Simulation summary

We ran DFT (PBE) on Sn2Ge7C3 (space group P3m1) and found that its density of states within about 0.4 eV of the Fermi level is 0.277 states/eV per atom.
We ran DFT-LDA on KCo2Hg9 (space group #191) and found that its density of states within about 0.4 eV of the Fermi level is 0.773 states/eV per atom, its spin polarisation near the Fermi level is -50.30 % and its largest spin moment on one atom is 1.279 μB.
When spinel GeFe2O4 (spin polarisation off) is calculated with DFT (PBE) (remark: doubtful), the density of states within about 0.4 eV of the Fermi level is 0.830 states/eV per atom.
We ran DFT (PBEsol) on MnCoSn2 (space group #10) and found that its density of states within about 0.4 eV of the Fermi level is 0.736 states/eV per atom, its spin polarisation near the Fermi level is -34.28 % and its largest spin moment on one atom is 2.725 μB.
We ran rVV10 on NbWAl10 (space group P312) (+3% biaxial strain in the (0001) plane, other dimensions held) (remark: doubtful) and found that its density of states within about 0.4 eV of the Fermi level is 0.315 states/eV per atom.
We ran r2SCAN meta-GGA on Sn (elemental tin) (space group #69) and found that its density of states within about 0.4 eV of the Fermi level is 0.517 states/eV per atom.
We ran DFT (PBE) on VNbO4 (space group #51) and found that its density of states within about 0.4 eV of the Fermi level is 0.412 states/eV per atom, its spin polarisation near the Fermi level is 51.19 % and its largest spin moment on one atom is 1.079 μB.
We ran r2SCAN meta-GGA on Cr2Te3 (dichromium tritelluride) (space group #163) and found that its density of states within about 0.4 eV of the Fermi level is 0.244 states/eV per atom, its spin polarisation near the Fermi level is 72.92 % and its largest spin moment on one atom is 3.360 μB. In the lab, Cr2Te3 (P-31c) shows an ordered moment of 2.1 μB (for Cr, neutron diffraction).
When beta-cobalt metal (ferromagnetic (111) sheets with alternating magnetization) is calculated with WC, the density of states within about 0.4 eV of the Fermi level is 2.105 states/eV per atom and the largest spin moment on one atom is 0.001 μB. Experimentally, Co (cubic close-packed (fcc), nanocrystalline, Fm-3m) has an ordered moment of 1.8 μB (film, 21.6 nm, for Co, 300 K, SQUID magnetometry).
We ran DFT (PBE) on Mo4GaSe8 (space group F-43m) and found that its density of states within about 0.4 eV of the Fermi level is 0.378 states/eV per atom, its spin polarisation near the Fermi level is -26.19 % and its largest spin moment on one atom is 0.205 μB.
When SnSi5C4Ge2 (space group #25) is calculated with DFT (PBEsol), the density of states within about 0.4 eV of the Fermi level is 0.152 states/eV per atom.
We ran r2SCAN+rVV10 on W4As3Te2Cl3 (space group #6) and found that its density of states within about 0.4 eV of the Fermi level is 0.431 states/eV per atom.